Simulation summary

orthorhombic yttrium aluminum carbide (YAlC) (space group Cmcm), (110) face, slab thickness = 9.7 Å by r2SCAN+SOC (remark: doubtful: it includes the strain energy of another functional's geometry) -> surface energy 2.16 J/m2
VRh3 (space group Pm-3m) by PET-MAD-S 1.6 (machine-learned potential) -> volume 13.4 Å³/atom [lab value: volume = 13.66 Å³/atom (diffraction)]
orthorhombic RuFeIr4 intermetallic (space group Pmmm), neutral vacancy on the Ru sublattice, vs. pure elements, 36 atoms/cell by DFT-PBEsol -> formation energy 2.31 eV
cubic EuPt4In intermetallic (space group F-43m), Y-on-Eu substitution, 1 of 4 replaced by DFT-r2SCAN -> substitution energy -0.51 eV
Hf5W (space group Cmmm) by DFT-HSE06 -> volume 21.5 Å³/atom
orthorhombic Nb2Cs5S4Cl9 (space group Immm), W-on-Nb substitution, 1 of 4 replaced by SCAN+rVV10 -> net spin moment of the cell 1.003 μB, largest spin moment on one atom 0.189 μB
trigonal Zn5MgS5Te (space group P3m1), neutral vacancy on the S sublattice (site 1 of 5), supercell size: 48 atoms by DFT-HSE06 -> calculated widest gap near the Fermi level 1.146 eV, calculated gap between filled and empty levels 1.146 eV
tetragonal La5Ag4Al intermetallic (space group P4/mmm), (110) face, slab thickness = 10.6 Å by PET-OMat-S (machine-learned potential) -> surface energy 0.64 J/m2